Compound & Symmetry & System & Theory & Remark & Cell volume per atom [Å³/atom] & experimental value \\
\hline
TaNb5Mo4Rh2 & I4/mmm & - & PBEsol & - & 16 & - \\
InZnPTe & R3m & - & HSE06 & - & 27 & - \\
TaCu2 & P63/mmc & - & optPBE-vdW & - & 14 & - \\
Pb5Sb2OTe & P4/mmm & - & LDA & - & 29 & - \\
NiRh4Al5 & P4/m & - & PBEsol & - & 13 & - \\
Zn2HgTe3 & C222_1 & - & r2SCAN & - & 31 & - \\
Ru2GeO & R3m & - & WC & - & 13 & - \\
PtIrCe & Imma & - & PBEsol & - & 18 & - \\
BaBe2P2 & I4/mmm & - & r2SCANh & - & 18 & - \\
2H-tungsten(IV) selenide & P6_3/mmc & (0001) in-plane biaxial strain of +4.5% & optB88-vdW & - & 23 & unstrained WSe2 (P63/mmc): volume 20.15 Å³/atom (diffraction) \\
Au2InSb & R-3m & uniaxially strained by +0.8% along [1-100] & PET-OMat-S (machine-learned potential) & doubtful: it relaxed to a cell whose proportions differ from the given one's by over 8% & 24 & - \\
GaAuTe2 & I-42d & - & r2SCAN & - & 30 & - \\